First-principles data

| crystal | space group | case | method | remark | volume [Å³ per atom] | experiment |
|---|---|---|---|---|---|---|
| 3C-BaOsO3 | - | under 4 GPa pressure | r2SCAN | - | 12.7 | - |
| Cs2NaCdF6 | Fm-3m, No. 225 | biaxial ε_∥ = +3.6%, (001) plane | r2SCAN | - | 18.6 | - |
| wurtzite MgO | - | - | r2SCAN | - | 11.7 | MgO (Fm-3m): volume = 9.34 Å³/atom (diffraction) |
| ZrTiC2 | P-3m1, No. 164 | - | PET-OMat-S (machine-learned potential) | - | 11.6 | - |
| TiIrAuCu | Pmmm, No. 47 | - | SOGGA11 | - | 14.9 | - |
| TiSnTe4 | P3m1 | - | rVV10 | - | 31.2 | - |
| Tl2ZnF4 | I4/mmm, No. 139 | - | PBEsol | - | 16.5 | - |
| rhombohedral InSe | - | - | optB88-vdW | - | 30.9 | - |
| SrMg2P2O8 | P-3, No. 147 | - | PBEsol | - | 14.3 | - |
| Mg6NPSb2 | Fm-3m | - | GAM | - | 19.8 | - |
| η-AuSn4 | Ccce, No. 68 | biaxial ε_∥ = +1.6%, (001) plane | HSE06 | - | 25.8 | unstrained AuSn4 (Aea2): volume = 24.84 Å³/atom (diffraction) |
| FePd | I41/amd, No. 141 | biaxial ε_∥ = +1%, (001) plane | MEAM (force field) | - | 13.6 | - |
| PbSi3 | C2/m | - | r2SCAN | - | 24.3 | - |
| BeHg3S2Se2 | Fmm2 | -1% biaxial strain in the (001) plane | vdW-DF-cx | - | 23.8 | - |
| CrPdNi4 | F-43m, No. 216 | - | MS-PBEl | not the ground state | 12.0 | - |
| Sc2C3N6 | C2/m | - | PET-OMAD-S (machine-learned potential) | - | 10.8 | - |